{"compound": "orthorhombic Ge₂N₂O", "space_group": "Cmc2₁", "system": "(1 1 0) surface plane, 19.7 Å film", "method": "LDA", "calculated minimum vertical band gap [eV]": 2.284}
{"compound": "orthorhombic CoNi₂Si₆", "space_group": "Immm", "system": "(0 0 1) surface plane, 5.7 Å film", "method": "LDA", "density of states N(E) averaged over approximately E_F ± 0.2 eV [states/eV per atom]": 0.553}
{"compound": "trigonal Nb₂CN", "space_group": "P3m1", "system": "(112̄0) surface plane, 4.9 Å film", "method": "PBEsol", "average nearest-neighbor distance [angstrom]": 1.994, "distance between the top and bottom atomic planes of the slab [angstrom]": 3.468, "shortest interatomic distance [angstrom]": 1.979}
{"compound": "hexagonal WTiSi₂", "space_group": "P6̄m2", "method": "PET-OMAD-S (machine-learned potential)", "wavenumber of the lowest-lying optical phonon at the Brillouin zone centre (negative if imaginary) [cm-1]": 163.6}
{"compound": "tetragonal ThSiO₄", "space_group": "I4₁/amd", "system": "(1 1 0) surface plane, 10.1 Å film", "method": "PBEsol", "valence band maximum below the vacuum level [eV]": 7.1}
{"compound": "Heusler Ni₂MnSn", "space_group": "Fm3̄m", "method": "r2SCAN", "density of states N(E) averaged over approximately E_F ± 0.4 eV [states/eV per atom]": 0.563, "spin polarisation of the electronic states near the Fermi level [%]": -30.36, "largest on-site spin moment [Bohr magnetons]": 3.881}
{"compound": "Au", "system": "(0 0 1) surface plane, 12.4 Å film", "method": "revPBE+D3(BJ)", "calculated VBM–CBM gap [eV]": 0.0, "observed": "bulk Au (Fm-3m): band gap 0 eV (a metal, no gap)"}
{"compound": "hexagonal Cu₂InGaO₄", "space_group": "P6̄m2", "system": "F substitutional on O (F_O) (site 4 of 4), 1 in 24", "method": "PBE", "a-axis length [angstrom]": 3.193, "unit-cell parameter c [angstrom]": 23.46, "average distance from the dopant site to its nearest neighbor [angstrom]": 1.902, "ΔV/V (per-atom volumes) [%]": 1.184}
{"compound": "Nb₂AlC MAX phase", "system": "(101̄0) surface plane, 13.4 Å film", "method": "r2SCAN", "E_surf [J/m2]": 3.0}
{"compound": "monoclinic Bi₄Sb₄S₆Te₅Se", "space_group": "Pm", "method": "PBE+D3(BJ)", "density [g/cm^3]": 6.631, "average nearest-neighbor distance [angstrom]": 2.826, "a-axis length [angstrom]": 7.132, "unit cell dimension b [angstrom]": 4.114, "unit-cell parameter c [angstrom]": 19.20, "β (conventional cell) [°]": 97.16}
{"compound": "rhombohedral Mg₂SnSiO₆", "space_group": "R3", "system": "Al substitutional on Si (Al_Si), 1 in 4", "method": "PET-OMat-S (machine-learned potential)", "energy of substitution [eV]": 0.7}
{"compound": "Ti2NbC3", "space_group": "Immm", "method": "PBEsol", "enthalpy of formation [eV/atom]": -0.9}
{"compound": "monoclinic Mo₄SSe₇", "space_group": "Pm", "system": "neutral H interstitial (Hᵢ), 24-atom cell", "method": "r2SCAN+D3(BJ)", "calculated largest energy gap near the Fermi level [eV]": 0.725, "calculated gap between the highest occupied and lowest unoccupied levels [eV]": 0.000}
{"compound": "monoclinic TiNbSiGe", "space_group": "Cm", "system": "(0 1 0) surface plane, 3.6 Å film", "method": "WC", "work function [eV]": 4.0}
{"compound": "In2AlGaO6", "space_group": "Cm", "method": "PBE", "atomic volume [Å³/atom]": 12}
{"compound": "CuPt-ordered Ga₂PAs", "system": "neutral As-on-P antisite (As_P), 28-atom cell, from the pure elements", "method": "LDA", "remark": "doubtful: it includes the strain energy of another functional's geometry", "defect formation energy [eV]": 0.0}
{"compound": "TiSi2", "system": "(001) film, about 11 Å thick, with V for the outermost Ti", "method": "r2SCAN", "density of states N(E) averaged over approximately E_F ± 0.2 eV [states/eV per atom]": 0.521}
{"compound": "orthorhombic InCl", "space_group": "Cmcm", "system": "(0 0 1) surface plane, 11.3 Å film", "method": "GLLB-SC", "calculated VBM–CBM gap [eV]": 3.0}
{"compound": "ZrTi3VN5", "space_group": "I4mm", "method": "HSE03", "calculated VBM–CBM gap [eV]": 0.0}
{"compound": "tetragonal BPS₄", "space_group": "I4̄", "system": "(1 0 0) surface plane, 13.2 Å film", "method": "SevenNet-0+D3(BJ) (machine-learned potential)", "E_surf [J/m2]": 0.6}
{"compound": "Hf4ZrC5", "space_group": "C2/m", "system": "neutral Hf interstitial, 30-atom cell, from the pure elements", "method": "r2SCAN", "defect formation energy [eV]": 10.4}
{"compound": "tetragonal TiNbN₂", "space_group": "I4₁/amd", "system": "(0 0 1) surface plane, 4.3 Å film", "method": "r2SCAN", "E_surf [J/m2]": 1.4}
{"compound": "NiRu3Al4", "space_group": "Im-3m", "system": "Pt substituting for Ni, 1 in 4", "method": "PW91", "remark": "doubtful", "density of states N(E) averaged over approximately E_F ± 0.4 eV [states/eV per atom]": 0.510}
{"compound": "Hf2Zr3C2N3", "space_group": "Immm", "method": "PET-OMAD-S (machine-learned potential)", "atomic volume [Å³/atom]": 12}